DFT results

InGa2AlAs4 in P-4m2, -2.4% uniaxial strain along [100] by GGA-PBEsol (remark: without LO-TO splitting) => highest-frequency Γ mode without LO–TO splitting 372 1/cm
AlRh2 in I4/mmm by AM05 (remark: without LO-TO splitting) => highest-frequency Γ mode without LO–TO splitting 356 1/cm
Al2PAs in P3m1, uniaxially strained by +1.5% along [11-20], zero transverse strain by r²SCAN (remark: without LO-TO splitting) => highest-frequency Γ mode without LO–TO splitting 463 1/cm
ReTe2 in Pa-3 by rev-vdW-DF2 (remark: without LO-TO splitting) => highest-frequency Γ mode without LO–TO splitting 177 1/cm
InGaS2 in P6_3mc by PBE+D3(BJ) (remark: without LO-TO splitting) => highest-frequency Γ mode without LO–TO splitting 323 1/cm
NaBaCeAsO6 in F-43m, (001)-plane biaxial strain: -4.5%, cell clamped out of plane by GGA-PBEsol (remark: without LO-TO splitting) => highest-frequency Γ mode without LO–TO splitting 893 1/cm
Cd5S3Se2 in R3m, biaxially strained by -1% in the (0001) plane by GGA-PBEsol (remark: without LO-TO splitting) => highest-frequency Γ mode without LO–TO splitting 293 1/cm
MgGeN2 in R3m, at 10 GPa by PET-OMAD-S (machine-learned potential) (remark: without LO-TO splitting) => highest-frequency Γ mode without LO–TO splitting 857 1/cm
Al2Se2ClBr in Pmm2 by PBE+D3(BJ) (remark: without LO-TO splitting) => highest-frequency Γ mode without LO–TO splitting 385 1/cm
rutile SnO2 in P4_2/mnm, shear strain of +1.2% between the [001] and [100] directions by rigid-ion Morse (force field) (remark: without LO-TO splitting) => highest-frequency Γ mode without LO–TO splitting 857 1/cm [experiment: unstrained SnO2 (rutile (cassiterite), P42/mnm): highest zone-centre phonon = 773 cm⁻¹ (Raman)]
LaH2F in P6/mmm, -1% uniaxial deformation along [11-20] by GGA-PBEsol (remark: without LO-TO splitting) => highest-frequency Γ mode without LO–TO splitting 1144 1/cm
Cu3Cl2Br in Immm by GFN1-xTB (tight binding) (remark: without LO-TO splitting) => highest-frequency Γ mode without LO–TO splitting 222 1/cm